1. tetragonal RhAl5 in I4/mcm, substitutional germanium impurity at the aluminum site (2-fold site), 1/20 substitution: HSE density of states within about 0.4 eV of the Fermi level 0.213 states/eV per atom
2. ThCr2Si2-type LaCo2P2: GGA-PBEsol density of states within about 0.4 eV of the Fermi level 0.779 states/eV per atom, largest spin moment on one atom 0.392 μB; vs experiment: ordered moment = 0.4 μB (tetragonal, for Co)